[PW91] Fe3Pt4Ni5 (Pmmm) (remark: doubtful: it includes the strain energy of another functional's geometry): formation energy = -0.15 eV/atom
[optB88-vdW] monoclinic ordered Sn0.3Ge0.4Si0.3 (Cm) (remark: doubtful: it includes the strain energy of another functional's geometry): formation energy = 0.09 eV/atom
[PET-MAD-S 1.6+D3(BJ) (machine-learned potential)] tetragonal ordered Hg0.5Zn0.5Te (P-4m2): formation energy = -0.37 eV/atom
[PBE+U] orthorhombic AlF6KNi (Imma): formation energy = -3.23 eV/atom
[DFT (LDA)] cubic hafnium oxide (remark: doubtful: it includes the strain energy of another functional's geometry): formation energy = -3.85 eV/atom; vs observed: HfO2 (monoclinic, P21/c): formation enthalpy -1145 kJ/mol, or -3.956 eV/atom
[DFT-r2SCAN] rhombohedral CGeTiW (R3m): formation energy = -0.37 eV/atom
[DFT-r2SCAN] cubic calcium zirconate (Pm-3m): formation energy = -3.40 eV/atom; vs observed: CaZrO3 (Pnma): formation enthalpy -1767 kJ/mol (298 K, Kubaschewski's thermochemical tables)
[optB86b-vdW] hexagonal tantalum nitride (TaN) (P6_3mc): formation energy = -0.92 eV/atom; vs observed: TaN (hexagonal): formation enthalpy -252.5 kJ/mol, or -1.308 eV/atom
[DFT-PBE] rhombohedral C3Cr17Sm2 (R-3m): formation energy = 0.04 eV/atom
[DFT-PBE] cubic BaCaO6SbY (F-43m): formation energy = -2.58 eV/atom
[DFT-PBEsol] Sn3Se2Te (Immm) (remark: doubtful: it includes the strain energy of another functional's geometry): formation energy = -0.37 eV/atom
[MS2] 1T-vanadium ditelluride (remark: doubtful: it includes the strain energy of another functional's geometry): formation energy = -0.38 eV/atom